MnThSe3 (Cmcm): theory against experiment

Volume. Calculations give 23.77 Å³/atom with r2SCAN+rVV10 and 24.25 Å³/atom with r2SCAN meta-GGA. Measurements give 23.95 Å³/atom (diffraction).